First-principles data

Within SevenNet-0+D3(BJ) (machine-learned potential), C$_{5}$H$_{5}$NO$_{3}$ (Pnma) (at 2 GPa) is found to have a cell volume per atom of 8.7 Å3/atom. When C5H5NO3 (Pnma) at ambient pressure is measured, the volume is 10.29 Å³/atom (293 K, diffraction).
Zr$_{3}$SSe$_{3}$Te$_{2}$ (P3m1) (biaxially strained by +2.4% in the (0001) plane, cell otherwise fixed) was studied in LDA, where its mean density of states in a window of roughly ±0.2 eV centred on E$_{F}$ equals 0.209 states/eV per atom.
Within PBEsol, Na$_{2}$ZrSO$_{6}$ (R$\bar{3}$) is found to have a cell volume per atom of 10.2 Å3/atom.
B1 zinc telluride was studied in MACE-MPA-0 (machine-learned potential), where its cell volume per atom equals 23.9 Å3/atom. In the lab, ZnTe (F-43m) shows a volume of 28.22 Å³/atom (diffraction).